Q: What does DFT-PBEsol give for a neutral Ru vacancy (site 1 of 2) in WMoRu6 (space group P-6m2) (24-atom cell)?
A: The mean outward shift of the defect site's first shell of neighbours is -0.012 Å and the largest shift of a host atom is 0.041 Å.

Q: What does DFT-PBEsol give for CsRbCl2 (space group P4/mmm) (remark: without LO-TO splitting)?
A: The highest zone-center phonon is 130 cm-1.

Task: estimate the SevenNet-0 (machine-learned potential) result for BaSrHf2O6 (space group Cmmm).
Answer: formation energy -3.41 eV/atom

Q: What does DFT-PBEsol give for the (100) surface plane of orthorhombic Cu2GeSe3 (6.0 Å thick layer)?
A: The density of states within about 0.2 eV of the Fermi level is 0.399 states/eV per atom.

Task: estimate the DFT-PBE result for ZnPtAs2 (space group R3m).
Answer: density of states within about 0.2 eV of the Fermi level 0.489 states/eV per atom and mean Fermi velocity 6.050 10⁵ m/s

Task: estimate the revPBE result for the (110) surface plane of B2 RuTi (space group Pm-3m) (10.9 Å thick layer).
Answer: theoretical band gap 0.00 eV
Measurements on bulk RuTi (B2, Pm-3m) find a band gap of 0 eV (a metal, no gap).

Q: What does HSE06@PBE give for a free-standing 2D crystal of tungstenite (WS2) (space group P63/mmc) (3 ML)?
A: The ionization potential is 5.42 eV.
In the lab, WS2 (R3m) shows an ionisation energy of 5.74 eV (film, 1 layer).

Q: What does DFT (LDA) give for Ti3NiSi4 (space group Pm)?
A: The density of states within about 0.4 eV of the Fermi level is 0.583 states/eV per atom.

Task: estimate the DFT-PBE result for the (010) surface plane of TiTaAl4 (space group Amm2) (5.9 Å thick layer).
Answer: work function 4.29 eV

Q: What does DFT-PBEsol give for the (0001) surface plane of YGa3 (space group P63/mmc) (4.5 Å thick layer)?
A: The work function is 3.77 eV.

Q: What does PET-OMAD-S (machine-learned potential) give for Cu3BrI2 (space group Imm2)?
A: The shear modulus (Hill average) is 14.55 GPa, the Young's modulus (Hill average) is 39.82 GPa, the Poisson's ratio (Hill average) is 0.368, the longitudinal speed of sound in a polycrystal is 3.451 km/s, the transverse speed of sound in a polycrystal is 1.578 km/s and the elastic Debye temperature is 181.5 K.

Task: estimate the DFT-PBEsol result for the (110) surface of rock-salt BaS (space group Fm-3m) (15.7 Å film).
Answer: mean distance to the nearest neighbour 3.096 Å, distance between the film's outermost nuclei 13.25 Å and shortest distance between two atoms 3.037 Å